Compound, Symmetry, System, Functional, Result, observed
HP1-SiS2, -, -, r2SCAN, volume per atom 24.4 Å^3/atom, SiS2 (I-42d): volume = 21.34 Å³/atom (diffraction)
Ca2AlTaO6, P21/c, (010) surface, r2SCAN, E_surf 1.56 J/m2, -